Calculated properties

monoclinic BaCl2HgO2Sn (Cm) by r²SCAN (remark: without LO-TO splitting) → highest Γ-point phonon frequency 557 1/cm
rock-salt aluminium phosphide (Fm-3m) by r²SCAN → lattice constant a 5.045 Å, theoretical density 2.997 g/cm3, ⟨d_NN⟩ 2.523 Å, average distance from P to its 6 nearest neighbors 2.523 Å [expt.: AlP (zincblende, F-43m): density 2.42 g/cm³ (298 K)]
tetragonal Br2F4GeRb2 (I4/mmm) by PBEsol+D3(BJ) (remark: doubtful: it includes the strain energy of another functional's geometry) → enthalpy of formation -2.33 eV/atom
cubic Cu4NiZr (F-43m) by PET-OMat-S (machine-learned potential) → polycrystalline longitudinal elastic wave velocity v_l 4.970 km/s, shear sound speed (polycrystalline) 2.456 km/s, elastic-constant Debye temperature T_D 346.6 K
Hf2ZnN (P63/mmc) by CHGNet 0.3.0 (machine-learned potential) → V/N 15.7 A^3/atom
rhombohedral CdHg4SeTe4 (R3m), sheared by +1.2% between the [11-20] and [0001] axes by r²SCAN → lowest zone-center optical phonon frequency (negative if imaginary) 15.12 1/cm
cubic SnTi3 (Pm-3m), (001) plane strained biaxially by -1.6% by HSE → lowest zone-center optical phonon frequency (negative if imaginary) 101.5 1/cm
Ag2ZnIn (R3m) by DFT-LDA → computed bandgap 0.00 eV
L12-ordered CoNi3 by rVV10 → V/N 11.1 A^3/atom
In2Al5P3As4 (R3m), -4.5% uniaxial strain along [0001] by r²SCAN → V/N 22.7 A^3/atom
trigonal AlGaInP3 (P3m1) by GGA-PBEsol → lowest zone-center optical phonon frequency (negative if imaginary) 56.61 1/cm
MgZnPt2O6 (R3) by r²SCAN → ε_s 12.5
tetragonal PbTa2 (I4/mmm), (110) plane strained biaxially by -3.6% by r²SCAN → lowest zone-center optical phonon frequency (negative if imaginary) 114.9 1/cm
vacancy-ordered double perovskite cesium hexachlorostannate(IV) (Fm-3m) by PET-OMAD-S (machine-learned potential) → V/N 30.8 A^3/atom [expt.: volume 30.97 Å³/atom (diffraction)]
orthorhombic silicon carbide (Cmmm) by vdW-DF3-opt2 → V/N 14.6 A^3/atom [expt.: SiC (R3m): volume 10.33 Å³/atom (diffraction)]
orthorhombic IrLa2Mg4Pd (Amm2) by GGA-PBEsol → enthalpy of formation -0.46 eV/atom
BeO2 (Pa-3) by GGA-PBEsol (remark: without LO-TO splitting) → highest Γ-point phonon frequency 939 1/cm
Co5Ni (P4/mmm) by r²SCAN → C13 166.6 GPa, C33 295.6 GPa, C44 154.9 GPa, largest on-site spin moment 1.974 μ_B, ν (Hill average) 0.284, polycrystalline longitudinal elastic wave velocity v_l 6.213 km/s
tetragonal As4BeMgSi2 (I-42m) by r²SCAN → theoretical density 3.847 g/cm3, ⟨d_NN⟩ 2.325 Å, lattice constant a 5.486 Å, unit cell dimension c 11.16 Å, average distance from the Si site to its 4 nearest neighbors 2.395 Å
cubic AlLiPtTi (F-43m) by MACE-MPA-0 (machine-learned potential) (remark: without LO-TO splitting) → highest Γ-point phonon frequency 434 1/cm
monoclinic Ca6S2SeTe3 (C2) by GGA-PBEsol → enthalpy of formation -1.87 eV/atom
Sr4Cd4SiGe3 (I4mm) by SevenNet-0 (machine-learned potential) → enthalpy of formation -0.44 eV/atom
rhombohedral As3AuBa3Pt2 (R32) by HSE → shear sound speed (polycrystalline) 1.847 km/s, elastic-constant Debye temperature T_D 206.2 K
orthorhombic F7LuRbY (Amm2) by PET-MAD-S 1.6+D3(BJ) (machine-learned potential) → bulk modulus B 65 GPa
orthorhombic Ge2N2O (Cmc21), uniaxial strain ∥ [010]: +1% by r²SCAN → ε_s 7.1
C40 vanadium disilicide (P6422) by r²SCAN → lowest zone-center optical phonon frequency (negative if imaginary) 158.5 1/cm
tetragonal Al3As4In (I4/mmm) by SCAN → computed bandgap 0.00 eV
tetragonal CaGeRh2Tl (I4mm), pressure: 5 GPa by OFR2 → V/N 18.9 A^3/atom
orthorhombic Mo4TaTi3 (Pmmm) by HSE → V/N 15.8 A^3/atom
tetragonal InN4Sc2Y (P4mm) by MS0 → computed bandgap 0.94 eV
LaYTa2O8 (C2) by HSE06+BSE (remark: doubtful) → binding energy of the first direct exciton 0.879 eV, energy of the first bright exciton 5.288 eV, n at 589 nm including e–h interaction 2.161
Al4ZrSiO10 (Amm2) by WC → CBM effective mass 2.93 m_0